cubic PdSi (palladium silicide) [Fm-3m], under an applied pressure of 1.5 GPa / PBEsol / ρ 7.237 g/cm³ / ⟨d_NN⟩ 2.490 Å / shortest Pd–X distance (X any atom) 2.490 Å; vs measured: PdSi (MnP type, Pnma) at ambient pressure: density = 7.62 g/cm³ (X-ray density)
cubic CaTiO3 [Pm-3m], +1% biaxial strain in the (001) plane / PBE / ρ 3.811 g/cm³ / ⟨d_NN⟩ 2.105 Å / shortest O–X distance (X in the first shell) 1.929 Å / first-shell O bond distance (max.) 1.959 Å / out-of-plane strain normal to (001) -0.559 %; vs measured: unstrained CaTiO3 (Pnma): density = 4.02 g/cm³ (ceramic, fired body)
hcp Zn / PBEsol / ρ 7.776 g/cm³ / ⟨d_NN⟩ 2.656 Å; vs measured: density = 7100 kg/m³ (hcp, 293 K)
TmCuAs2 [P4/nmm] / PBE (remark: not the ground state) / ρ 8.431 g/cm³ / ⟨d_NN⟩ 2.685 Å / a-axis lattice constant 3.943 Å / lattice parameter c 9.688 Å / mean Tm-site bond distance (CN = 12) 3.070 Å; vs measured: a = 3.854, c = 9.778 Å (295 K, diffraction)